P2Zr in #62 | r2SCAN | volume: 17 Å3/atom [lab value: volume = 16.69 Å³/atom (diffraction)]
shandite-type Rh3S2Sn2 | r2SCAN+rVV10 | volume: 18 Å3/atom